We ran PET-OMAD-S (machine-learned potential) on tetragonal BiCsMg [P4/nmm] and found that its volume per atom is 37.3 Å^3/atom.
As measured, unstrained SiC (8-layer polytype, P63mc) has a volume of 10.34 Å³/atom (diffraction). When 8H-SiC [P63mc] (+2% biaxial strain in the (0001) plane) is calculated with MEAM (force field), the volume per atom is 10.7 Å^3/atom.
When Mn2Cd3Ga7 [C2/m] is calculated with GGA-PBE, the volume per atom is 19.2 Å^3/atom.
We ran GGA-PBE on MgCdSe2 [R3m] (-0.5% biaxial strain in the (10-10) plane) and found that its volume per atom is 28.2 Å^3/atom.
We ran r²SCAN on ScSiGeNbO8 [I-4m2] and found that its volume per atom is 10.8 Å^3/atom.
When Rh2NiCu [Cm] is calculated with DFT-LDA, the volume per atom is 12.0 Å^3/atom.
When orthorhombic AlGaInN3 [Imm2] (biaxially strained by +3.6% in the (001) plane) is calculated with r²SCAN, the volume per atom is 12.7 Å^3/atom.
In experiments on unstrained NiS (P63/mmc), the volume is 13.71 Å³/atom (300 K, diffraction). We ran DFT-LDA on alpha-NiS [P63/mmc] (biaxially strained by +1% in the (0001) plane) and found that its volume per atom is 12.5 Å^3/atom.
When SZn (8-layer polytype, P63mc) is measured, the volume is 19.71 Å³/atom (diffraction). We ran GGA-PBE on rock-salt SZn [Fm-3m] and found that its volume per atom is 16.6 Å^3/atom.
Experiment gives MnSe (P63mc) a volume of 24.70 Å³/atom (diffraction). When rhombohedral MnSe [R-3m] is calculated with GGA-PBEsol, the volume per atom is 18.6 Å^3/atom.
When tetragonal Cd2SnTe3 [I4/mmm] is calculated with GGA-PBEsol, the volume per atom is 28.2 Å^3/atom.
When Hg2Na (P6/mmm) at ambient pressure is measured, the volume is 23.58 Å³/atom (diffraction). We ran GGA-PBEsol on cubic Hg2Na [Fd-3m] (at 2.5 gigapascals) and found that its volume per atom is 23.6 Å^3/atom.